Computed values

InGaNAs (R3m), -1% biaxial strain in the (0001) plane
functional: DFT-LDA
volume: 18 Å³/atom

CaAg4P2 (R-3m)
functional: GGA-PBEsol
remark: without LO-TO splitting
highest zone-center phonon: 223 cm-1

Pb2GeS2Se (I4/mmm)
functional: HSE
theoretical band gap: 0.8 eV

L12 VPd3, +1.5% uniaxial strain along [111]
functional: LAK
remark: not the ground state
density of states within about 0.2 eV of the Fermi level: 1.225 states/eV per atom
mean Fermi velocity: 2.543 10⁵ m/s
spin polarisation near the Fermi level: 76.37 %
largest spin moment on one atom: 1.791 μB

Zr2AgIn (P4/mmm)
functional: OFR2
density of states within about 0.2 eV of the Fermi level: 0.807 states/eV per atom
mean Fermi velocity: 3.556 10⁵ m/s

Ti4SnPN2 (P-6m2)
functional: HISS
density of states within about 0.2 eV of the Fermi level: 0.404 states/eV per atom

ordered Hf0.5Zr0.5GeO4 (Cm)
functional: r2SCANh+SOC
volume: 12 Å³/atom

RbBi2 (Fd-3m)
functional: MACE-MPA-0 (machine-learned potential)
formation energy: -0.3 eV/atom

Mn2Fe2In3Ga (Fmmm)
functional: PBEsol+DMFT
remark: not the ground state
largest lasting moment of a d shell in the paramagnet: 3.115 μB
largest instantaneous moment of a d shell: 3.352 μB

YPt6B2 (P6/mmm), on the lattice of CaPt6B2
functional: r²SCAN
resistivity from phonons at 300 K (in the basal plane): 9.204 μΩ cm
resistivity from phonons at 300 K (along c): 6.926 μΩ cm
electron-phonon coupling constant λ: 0.231
electrons' mean free path at 300 K: 17.28 nm

zinc blende CdTe (F-43m)
functional: r2SCAN+D3(BJ)+SOC
volume: 35 Å³/atom
lab value: volume = 34.01 Å³/atom (diffraction)

ScHfAu2 (Fm-3m)
functional: DFT-LDA
remark: doubtful: it includes the strain energy of another functional's geometry
formation energy: -0.7 eV/atom

MoRhPt2Al4 (P4mm)
functional: GGA-PBEsol
formation energy: -0.7 eV/atom

In2GaNSb2 (P3m1)
functional: MACE-MPA-0 (machine-learned potential)
elastic constant C44: 14.74 GPa
Poisson's ratio (Hill average): 0.379
longitudinal speed of sound in a polycrystal: 3.523 km/s
transverse speed of sound in a polycrystal: 1.553 km/s
elastic Debye temperature: 174.6 K

Al2S2Se (I41md)
functional: PET-OMat-S (machine-learned potential)
volume: 25 Å³/atom

IrAsTe (Pmn21), -2% biaxial strain in the (100) plane
functional: HSE
theoretical band gap: 0.9 eV

MgVI3Br (C2/m)
functional: r2SCAN+D3(BJ)
mean distance from I to its 3 nearest neighbours: 2.862 Å
mean distance from Br to its 3 nearest neighbours: 2.713 Å

BaSeO3 (P21/m)
functional: HISS
theoretical smallest direct gap: 5.916 eV

ordered HgSe0.4Te0.6 (R3m)
functional: GGA-PBEsol
remark: without LO-TO splitting
highest zone-center phonon: 165 cm-1

TiPdGe (P-6m2)
functional: DFT-LDA
resistivity times mean free path, ρλ (in the basal plane): 31.50 10⁻¹⁶ Ω m²
resistivity times mean free path, ρλ (along c): 8.265 10⁻¹⁶ Ω m²

Sc2Se3 (P21/m)
functional: r²SCAN
static dielectric constant: 17

Cu2Si (R-3m)
functional: GGA-PBEsol
elastic constant C33: 248.9 GPa
elastic constant C44: 34.63 GPa
Drude plasma energy (mean over directions): 7.242 eV
Drude plasma energy (in the basal plane): 7.527 eV
Drude plasma energy (along c): 6.635 eV
resistivity times mean free path, ρλ (mean over directions): 9.369 10⁻¹⁶ Ω m²

CsAgPbF6 (P312), on the lattice of CsNaPbF6
functional: HSE
theoretical band gap: 2.9 eV

CaMgAgAlS4 (I-4)
functional: r2SCAN+D3(BJ)
electron effective mass: 0.28 m_e